DFT results

Formula  Symmetry  experiment  Theory  Remark  net spin moment [μ_B/atom]
Ba3 S4 Sn1  No. 160  -  r2SCAN+rVV10  -  0.00
B2 Os5 Ta2 Ti1  No. 127  -  DFT-PBE  -  0.00
Ce1 Cs2 I6 Li1  No. 225  -  r2SCAN+U  the magnetic order is undecided  0.10
Ag2 F6 Na1  No. 1  -  DFT (r2SCAN)  -  0.05
Fe2 Lu1 O4  No. 166  saturation moment per atom = 0.4143 μB (charge-ordered layered rhombohedral-derived, magnetisation)  r2SCAN+U+rVV10  -  0.00
Al2 Os1 P1 Th1  No. 107  -  DFT (r2SCAN)  -  0.00
Ag4 Br5 K1  No. 20  -  r2SCAN+rVV10  -  0.00
Al4 Ce3 Si6  No. 164  -  DFT (r2SCAN)  the magnetic order is undecided  0.24
Ag3 Au3 S6 Sb2  No. 1  -  r2SCAN+rVV10  -  0.00
Ba2Pd2Ge  Fdd2  -  DFT (r2SCAN)  -  0.00
Be4 Na1 P4 Sc1  No. 164  -  DFT (r2SCAN)  -  0.00
Cd1 Cl1 S2 Sb1  No. 62  -  DFT (r2SCAN)  -  0.00
Na2 S2 Zn1  No. 111  -  r2SCAN+rVV10  -  0.00
Fe1 P2 U2  No. 194  -  DFT (r2SCAN)  the magnetic order is undecided  0.00
Co1 La2 Ni1 O6  No. 14  -  r2SCAN+U  -  0.30
Cr1 F6 Rb2 Zn1  No. 123  -  hybrid DFT (HSE06)  -  0.00